Simulation summary

SCAN run on hexagonal Y166 (YMn₆Sn₆) in P6/mmm, no. 191, +2.4% uniaxial strain along [0001], other dimensions held finished: electronic DOS in a window of about ±0.4 eV centered on the Fermi energy = 0.707 states/eV per atom, spin polarization P close to the Fermi level = -41.65 %, largest on-site spin moment = 3.353 μB [measured: unstrained YMn6Sn6 (P6/mmm): ordered moment = 2.26 μB (single crystal, for Mn, 3 K, saturation magnetization per Mn)]
PET-OMat-S (machine-learned potential) run on hexagonal Ta₂MoN₃ in P-6, no. 174 finished: mean atomic volume = 11.3 Å³/atom
DFT-r2SCAN run on Heusler MgNi₂In finished: computed band-gap energy = 0.00 eV
AM05+SOC run on CsCl-type AlRu finished: electronic DOS in a window of about ±0.2 eV centered on the Fermi energy = 0.801 states/eV per atom, average Fermi velocity = 5.417 10⁵ m/s
DFT-PBE run on trigonal GaAl₅N₆ in P31m, no. 157, -1% biaxial strain in the (11-20) plane finished: strain energy per atom = 2.763 meV atom⁻¹, average in-plane stress (tensile positive) = -4.003 GPa
DFT-r2SCAN run on cubic Mg₃P in Pm-3m, no. 221 (remark: doubtful) finished: average Fermi velocity = 8.793 10⁵ m/s
MACE-MPA-0 (machine-learned potential) run on tetragonal ordered Si₀.₇₅Sn₀.₂₅ in P-4m2, no. 115 (remark: without LO-TO splitting) finished: ω_max(Γ) = 397 1/cm
DFT-PBE run on orthorhombic Ti₃Al₅ in Pmmm, no. 47, +2% uniaxial strain along [100], other dimensions held finished: electronic DOS in a window of about ±0.2 eV centered on the Fermi energy = 0.603 states/eV per atom
mBJ run on HfTiGe2O8 in I-42m, on the lattice of HfTiZr2O8 finished: computed lowest direct bandgap = 1.938 eV
DFT-PBEsol run on orthorhombic Na₃CuO₂ in Ibam, no. 72 finished: mean atomic volume = 13.6 Å³/atom
PBE+D3(BJ) run on Hf4S7Se in P3m1, -1.5% biaxial strain in the (0001) plane (remark: doubtful) finished: static ε_r = 32.9
DFT-r2SCAN run on cubic indium fluoride (InF₃) in Pm-3m, no. 221 finished: mean atomic volume = 17.8 Å³/atom [measured: InF3 (R-3c): volume = 15.19 Å³/atom (diffraction)]
SevenNet-l3i5 (machine-learned potential) run on hexagonal Mn₂NAs in P-6m2, no. 187 finished: Voigt–Reuss–Hill shear modulus = 31.32 GPa, VRH Young's modulus = 90.56 GPa, elastic constant C11 = 301.3 GPa, elastic constant C12 = 273.7 GPa, elastic constant C13 = 227.2 GPa, elastic constant C33 = 456.8 GPa
DFT-PBEsol run on tetragonal Ti₂ZrSnO₈ in I-4, no. 82, +2.4% uniaxial strain along [001] finished: hole effective mass (harmonic mean over directions) = 2.956 mₑ, strain energy per atom = 3.487 meV atom⁻¹, uniaxial stress (tension positive) = 4.564 GPa
SevenNet-l3i5+D3(BJ) (machine-learned potential) run on cubic Ba₂GaTaO₆ in Fm-3m, no. 225 finished: incompressibility = 157 GPa
PET-OMat-S (machine-learned potential) run on Li2FeNi3O8 in R-3m, +1.5% uniaxial strain along [0001] finished: strain energy per atom = 1.183 meV atom⁻¹, uniaxial stress (tension positive) = 2.608 GPa
DFT-PBE run on orthorhombic Ti₂W₅ in Fmmm, no. 69 finished: electronic DOS in a window of about ±0.2 eV centered on the Fermi energy = 0.840 states/eV per atom
DFT (LDA) run on TaSnS2Te2 in P-6m2 finished: computed band-gap energy = 0.00 eV
DFT (LDA) run on orthorhombic selenium (Se) in Pmma, no. 51 finished: mean atomic volume = 21.5 Å³/atom [measured: Se (P21/c): volume = 29.25 Å³/atom (150 K, diffraction)]
GFN1-xTB (tight binding) run on orthorhombic WMo₂VS₈ in Imm2, no. 44, -3.6% biaxial strain in the (010) plane, other dimensions held (remark: doubtful: it relaxed to a cell whose proportions differ from the given one's by over 8%) finished: computed band-gap energy = 0.00 eV
DFT-PBEsol run on tetragonal TiTa₄Ru₅ in P4/mmm, no. 123 finished: electronic DOS in a window of about ±0.2 eV centered on the Fermi energy = 0.879 states/eV per atom
DFT-PBE run on orthorhombic SbNbSe₄ in Cmmm, no. 65 finished: formation enthalpy = -0.31 eV atom⁻¹
PET-OMAD-S (machine-learned potential) run on trigonal InGaAlP₃ in P3m1, no. 156, +2.25% biaxial strain in the (11-20) plane finished: mean atomic volume = 22.6 Å³/atom
DFT-PBEsol run on tetragonal ordered MgS₀.₅Se₀.₅ in P4/mmm, no. 123, +0.75% uniaxial strain along [110] finished: mean atomic volume = 18.9 Å³/atom